Calculated properties

Compound; Space group; Functional; Remark; Volume [Å³/atom]; lab value
SrMgAl4; Cmmm; HISS; -; 22.4; -
vacancy-ordered double perovskite Cs2ZrBr6; Fm-3m; HSE; -; 38.4; -
EuMn2As2; P-3m1; r²SCAN; "not the ground state; doubtful"; 22.9; -
Ga₂SbSe; R3̄m, No. 166; mBEEF; -; 21.9; -
AuPS₂; Pm, No. 6; PET-OMAD-S+D3(BJ) (machine-learned potential); -; 19.7; -
VNbGe₄; C2/m, No. 12; r²SCAN+SOC; -; 15.4; -
K₂PtF₆; Fm3̄m, No. 225; vdW-DF2; -; 16.6; K2PtF6 (P-3m1): volume = 14.81 Å³/atom (diffraction)
NbWMo₂Si₈; Pmmm, No. 47; optB88-vdW; -; 14.1; -
FrNaTe; P4/nmm, No. 129; GGA-PBEsol; -; 40.1; -
SrErAu₂Ga₂; P3̄m1, No. 164; GGA-PBEsol; -; 22.2; -
rhombohedral AlF₃; -; PET-OMAD-S (machine-learned potential); -; 11.2; volume = 10.90 Å³/atom (diffraction)
AgLiIn₂Se₄; I4̄, No. 82; GGA-PBEsol; -; 26.5; -